Calculated properties

| Formula | Symmetry | System | Method | Remark | Result | expt. |
|---|---|---|---|---|---|---|
| orthorhombic ZrIrSi(1 0 0) surface | Pnma | 13.0 Å thick film | r2SCAN+SOC | doubtful: it includes the strain energy of another functional's geometry | surface energy 2.62 J/m^2 | - |
| hexagonal Zr2Sn | P63/mmc | - | PET-OMat-S (machine-learned potential) | - | bulk modulus 101 GPa | - |
| rutile lead(IV) oxide(1 0 0) surface | - | 12.5 Å thick film | r2SCAN | - | surface energy 0.95 J/m^2 | - |
| rhombohedral indium monotelluride | R-3m | ultrathin sheet, 1L | r2SCAN+D3(BJ) | - | electron affinity (EA) 3.77 eV | - |
| Gd2Sn2O7 | Fd-3m | Si substituting for Sn, 1 in 8 | HSE06 | - | calculated widest gap in the density of states around EF 4.496 eV; calculated gap between the highest occupied and lowest unoccupied levels 4.496 eV; total magnetic moment per cell 56 μ_B; largest local magnetic moment (spin contribution) 6.926 μ_B | undoped Gd2Sn2O7 (Fd-3m): band gap = 4.9 eV (experimental value quoted from Pei et al.) |
| IrPt | P4/nmm | Cu substituting for Ir, 1 in 16 | r2SCAN | - | lattice parameter a 2.737 Å; lattice constant c 7.841 Å; average nearest-neighbor distance at the 12-coordinate dopant site 2.703 Å; relative change in volume per atom -0.510 % | - |
| CaSb2F12 | - | neutral F vacancy (site 5 of 6) in a sheet, 30-atom cell | SOGGA | - | total magnetic moment per cell 1 μ_B; largest local magnetic moment (spin contribution) 0.289 μ_B | - |
| SnSi5CGe5 | Pmm2 | neutral Si vacancy (site 1 of 5), 48-atom cell, from the pure elements | HSE06 | doubtful: it includes the strain energy of another functional's geometry | defect formation enthalpy ΔHf 2.87 eV | - |
| tetragonal potassium manganese chloride(1 0 0) surface | P4/mbm | 10.3 Å thick film | HSE03 | not the ground state | VBM depth below vacuum 6.67 eV | - |
| orthorhombic germanium monoselenide | Amm2 | - | r2SCAN+rVV10 | - | density of electronic states g(E) within roughly 0.4 eV on either side of the Fermi level 0.086 states/eV per atom | - |
| Pt7Cu4 | P-1 | neutral Cu-on-Pt antisite (site 2 of 4), 33-atom cell | HSE06 | - | density of electronic states g(E) within roughly 0.4 eV on either side of the Fermi level 0.543 states/eV per atom | - |
| cubic Zr6BiSb | Pm-3 | - | MVS | - | density of electronic states g(E) within roughly 0.4 eV on either side of the Fermi level 1.238 states/eV per atom | - |
| orthorhombic NbPt2(1 0 0) surface | Immm | 4.2 Å thick film | HSE03+SOC | - | calculated E_gap 0.00 eV | - |
| NbVO5 | Pmn21 | - | LDA | doubtful: it includes the strain energy of another functional's geometry | formation energy per atom -2.79 eV atom⁻¹ | - |
| BaNiSi | P4/nmm | - | HSE06 | doubtful: it includes the strain energy of another functional's geometry | formation energy per atom -0.49 eV atom⁻¹ | - |
| cubic NiAlGe | F-43m | cobalt at the nickel position, 1 of 8 replaced | HSE12s | - | density of electronic states g(E) within roughly 0.4 eV on either side of the Fermi level 0.283 states/eV per atom | - |
| YCuIn | P-62m | (10-10) surface, 6.4 Å film | HISS | doubtful: it includes the strain energy of another functional's geometry | surface energy 1.49 J/m^2 | - |
| rhombohedral LaCr4Se8 | R-3m | - | PBEsol | - | lattice parameter a 7.211 Å; lattice constant c 20.23 Å | - |
| Cd2Zn2Se3Te | R3m | (11-20) surface, 10.5 Å film | PBEsol | - | VBM depth below vacuum 5.45 eV | - |
| SrRuRhP2 | I-4m2 | - | HSE06 | doubtful: it includes the strain energy of another functional's geometry | formation energy per atom -1.13 eV atom⁻¹ | - |
| cubic TaIr7 | Fm-3m | neutral tantalum-on-iridium antisite (next to 10 Ir and 2 Ta), 32-atom host supercell, Ir-rich regime | r2SCAN | doubtful | defect formation enthalpy ΔHf 1.69 eV | - |
| Y2O3 | - | (001) film, about 13 Å thick, with Sc for the outermost Y | PBEsol | - | mean NN distance 2.134 Å; thickness t measured between outermost atomic centres 11.43 Å; substituent–host nearest-neighbor distance in the film 1.960 Å | - |
| tetragonal Ti8AlC4 | I4/m | neutral titanium vacancy defect (site 2 of 2), 26-atom cell, μi = μi(pure element) | PBEsol | - | defect formation enthalpy ΔHf 5.03 eV | - |
| orthorhombic Ti2Pt3 | Cmcm | - | PET-MAD-S 1.6 (machine-learned potential) | - | cell volume per atom 15.7 Å3/atom | - |
| cubic MgZrRhGa | F-43m | - | PET-OMat-S (machine-learned potential) | - | cell volume per atom 17.3 Å3/atom | - |
| orthorhombic Y4PtCu3 | Pmm2 | - | vdW-DF2 | - | calculated E_gap 0.00 eV | - |
| PtCu4 | I4/mmm | - | SevenNet-l3i5 (machine-learned potential) | doubtful: it relaxed to a cell whose proportions differ from the given one's by over 8% | C44 90.78 GPa; Poisson's ratio (Hill) 0.358; longitudinal sound velocity vl (polycrystalline) 4.430 km/s; polycrystalline transverse sound velocity 2.080 km/s; θD^el 298.9 K | - |
| trigonal La2PbI2 | P-3m1 | ultrathin sheet, 2 ML | HISS+SOC | - | VBM depth below vacuum 4.31 eV | - |
| hexagonal Ca3FeN3 | P63/m | neutral nitrogen vacancy defect, 28-atom cell, μi = μi(pure element) | HSE06 | doubtful: it includes the strain energy of another functional's geometry | defect formation enthalpy ΔHf 1.31 eV | - |
| hexagonal Ta2Mo5C3N4 | P-6m2 | phosphorus at the carbon position (next to 3 Mo and 3 Ta), P doping level: 16.7% | r2SCAN+SOC | - | density of electronic states g(E) within roughly 0.4 eV on either side of the Fermi level 0.428 states/eV per atom | - |
| tetragonal PdNiGe | P4/nmm | neutral germanium-on-nickel antisite, 24-site supercell | r2SCAN+rVV10 | - | density of electronic states g(E) within roughly 0.4 eV on either side of the Fermi level 0.426 states/eV per atom | - |
| trigonal Co2AlSi2 | P-3m1 | germanium at the aluminum position, 1 of 9 replaced | r2SCAN | - | substitution energy 0.99 eV | - |